Calculated properties

[LDA] Al3TaO7 (space group C2221): mean atomic volume = 9.7 A^3/atom
[PBEsol] SrPt3Ga2 (space group P6/mmm): lowest optical-branch frequency at the BZ center (negative for an imaginary mode) = 48.82 cm⁻¹, phonon resistivity ρph perpendicular to c at T = 300 K = 33.51 μΩ-cm, ρph(300 K) along c = 4.236 μΩ-cm, electron-phonon coupling parameter = 0.300, 300 K electron mean free path = 14.61 nm
[HSE06] BaSrMg3O5 (space group Imm2) (remark: doubtful: it includes the strain energy of another functional's geometry): Sr2Mg3O5–Ba2Mg3O5 mixing energy (Immm endmembers as reference) = 10.93 meV/atom
[r2SCAN+SOC] Nb3Ir (space group Pm-3n), +1% biaxial strain in the (001) plane: mean atomic volume = 17.3 A^3/atom [measured: unstrained Nb3Ir (Pm-3n): volume = 16.92 Å³/atom (diffraction)]
[SevenNet-0+D3(BJ) (machine-learned potential)] laitakarite (Bi4Se3) (space group R-3m), +3% biaxial strain in the (0001) plane: energy difference ΔE with respect to the unstrained lattice = 5.826 meV/atom, mean in-plane normal stress in the tension-positive convention = 1.104 GPa
[LDA] MgZrIrAl (space group F-43m): electron effective mass m* = 1.20 m₀
[MS1] CaTi2Cu3 (space group P4/mmm): N(E) within ~0.2 eV of EF = 0.704 states/eV per atom, spin polarisation of the electronic states near the Fermi level = 10.02 %, largest on-site spin moment = 0.615 Bohr magnetons
[MACE-MPA-0 (machine-learned potential)] Na2ZnSiSe4 (space group I-42m): lowest optical-branch frequency at the BZ center (negative for an imaginary mode) = -29.35 cm⁻¹